{"compound": "BeNaSb", "space_group": "P63/mmc", "system": "-2.4% isotropic strain within the (0001) plane", "method": "PBEsol+D3", "softest optical mode frequency at q = 0 (negative if unstable) [1/cm]": 52.84}
{"compound": "AsSb3Se3", "space_group": "R3m", "system": "uniaxial [1-100] strain of +1.2%", "method": "LDA", "energy relative to the unstrained structure [meV atom⁻¹]": 0.271, "uniaxial tensile stress (negative in compression) [GPa]": 0.303}
{"compound": "CuF4In", "space_group": "Cmmm", "method": "GGA-PBE", "volume per atom [Å³/atom]": 15}
{"compound": "molybdenum phosphide", "space_group": "P-6m2", "system": "-1.6% isotropic strain within the (0001) plane", "method": "LDA", "remark": "without LO-TO splitting", "highest phonon wavenumber at q = 0 (without LO–TO splitting) [1/cm]": 433, "experiment": "unstrained MoP (P-6m2): highest zone-centre phonon = 409 cm⁻¹ (single crystal, Raman at room temperature)"}
{"compound": "Li2O6TiW", "space_group": "R3", "method": "PET-OMAD-S (machine-learned potential)", "volume per atom [Å³/atom]": 10}
{"compound": "MoSe2Te2W", "space_group": "P-6m2", "system": "+2.4% isotropic strain within the (0001) plane", "method": "r²SCAN+rVV10", "remark": "doubtful: the gap is so narrow that the bands may be inverted", "orientationally averaged effective hole mass (harmonic average) [mₑ]": 0.591}
{"compound": "In2BN3", "space_group": "P63mc", "method": "LDA", "orientationally averaged effective hole mass (harmonic average) [mₑ]": 0.201}
{"compound": "cuprous fluoride", "space_group": "P63/mmc", "method": "WC", "remark": "doubtful", "average DOS within approximately ±0.2 eV of the Fermi level [states/eV per atom]": 0.476}
{"compound": "CoHfSi2V", "space_group": "I-4m2", "method": "LDA", "net magnetic moment μ [μ_B/atom]": 0.3}
{"compound": "KBaZrNbO6", "space_group": "F-43m", "system": "-0.8% biaxial strain in the (001) plane", "method": "LDA", "volume per atom [Å³/atom]": 13}
{"compound": "InNi2Sb", "space_group": "Pmn21", "system": "uniaxial [001] strain of -3%", "method": "RPBE", "volume per atom [Å³/atom]": 17}
{"compound": "BiK2O6V", "space_group": "P4/mmm", "system": "at p = 4 GPa", "method": "GGA-PBEsol", "lattice parameter along the a axis [Å]": 3.988, "length of lattice vector c [Å]": 7.903, "D_calc [g/cc]": 5.736, "mean nearest-neighbour (NN) spacing [Å]": 2.081, "mean distance d_avg of the 6 nearest atoms from the V site [Å]": 1.931}
{"compound": "LiIrIn2", "space_group": "Fm-3m", "method": "LDA", "B_0 [GPa]": 128}
{"compound": "Ni3RuSi8", "space_group": "Cmmm", "method": "SevenNet-0 (machine-learned potential)", "volume per atom [Å³/atom]": 14}
{"compound": "Cr2P4TaW", "space_group": "Amm2", "system": "at p = 9 GPa", "method": "SevenNet-0 (machine-learned potential)", "remark": "doubtful: it relaxed to a cell whose proportions differ from the given one's by over 8%", "volume per atom [Å³/atom]": 13}
{"compound": "α-germanium monotelluride", "space_group": "R3m", "system": "at p = 1 GPa", "method": "GGA-PBE", "volume per atom [Å³/atom]": 27, "experiment": "GeTe (Fm-3m) at ambient pressure: volume = 27.27 Å³/atom (diffraction)"}
{"compound": "HfS6SnZr", "space_group": "P3m1", "method": "PBE+D3(BJ)", "volume per atom [Å³/atom]": 22}
{"compound": "Sr2HfZrO6", "space_group": "Fm-3m", "system": "at 3 GPa", "method": "MACE-MPA-0 (machine-learned potential)", "volume per atom [Å³/atom]": 14}
{"compound": "Hg2Te3Zn", "space_group": "C2", "method": "PET-OMat-S (machine-learned potential)", "volume per atom [Å³/atom]": 32}
{"compound": "BiO6Sr2Ta", "space_group": "I4/m", "method": "LDA", "heat of formation [eV per atom]": -2.9}
{"compound": "cesium silver antimony bromide double perovskite", "space_group": "Fm-3m", "system": "(001)-plane biaxial strain: -3%, cell clamped out of plane", "method": "HSE06@PBE", "calculated lowest direct bandgap [eV]": 2.646}
{"compound": "tetragonal platinum monosulfide", "system": "sheared by +3.6% between the [110] and [001] axes", "method": "GFN1-xTB (tight binding)", "remark": "doubtful: it relaxed to a cell whose proportions differ from the given one's by over 8%", "softest optical mode frequency at q = 0 (negative if unstable) [1/cm]": 75.80}
{"compound": "NiO6SbV", "space_group": "Cc", "system": "with the lattice vectors of NiVBiO6", "method": "r²SCAN+rVV10", "calculated VBM–CBM gap [eV]": 1.0}
{"compound": "chromium(III) oxide", "space_group": "R-3c", "system": "-2% isotropic strain within the (0001) plane", "method": "CHGNet 0.3.0 (machine-learned potential)", "volume per atom [Å³/atom]": 10, "experiment": "unstrained Cr2O3 (R-3c): volume = 9.65 Å³/atom (diffraction)"}